Calculated properties

| Compound | Symmetry | Case | Functional | Remark | Result | measured |
|---|---|---|---|---|---|---|
| LaAuZn2Al | #44 | - | DFT (LDA) | doubtful: it includes the strain energy of another functional's geometry | E_form -0.52 eV/atom | - |
| GaGe | #36 | - | DFT (PBEsol) | - | electronic density of states near the Fermi level (within about 0.2 eV) 0.154 states/eV per atom; mean carrier speed at the Fermi energy 11.12 10⁵ m/s; polarization-averaged intraband plasma energy 5.384 eV; bulk resistivity × MFP, directional mean 23.28 10⁻¹⁶ Ω m² | - |
| GeSn2S5Se | P3m1 | - | mTASK | - | hole conductivity effective mass (directional harmonic mean) 0.735 m_e | - |
| VPd3 | #69 | - | DFT (PBEsol) | - | V/N 14.0 Å³/atom | VPd3 (I4/mmm): volume = 14.34 Å³/atom (diffraction) |
| Ga2H2IBr3 | #156 | - | MS2 | - | electronic density of states near the Fermi level (within about 0.2 eV) 0.310 states/eV per atom | - |
| HfNb2C | Cmmm | - | DFT (LDA) | - | electronic density of states near the Fermi level (within about 0.2 eV) 0.554 states/eV per atom; mean carrier speed at the Fermi energy 3.382 10⁵ m/s | - |
| SiGe | Fmmm | at 3 GPa | DFT (r2SCAN) | - | a 3.877 Å; b 9.363 Å; c lattice constant 9.595 Å; mass per unit volume 3.841 g/cm³; average nearest-neighbor distance 2.361 Å; shortest Ge–neighbor distance in the first coordination shell 2.396 Å | - |
| FeIr2Mg3 | P4/mmm | - | DFT (LDA) | not the ground state | magnetic moment per atom 0.46 μ_B/atom | - |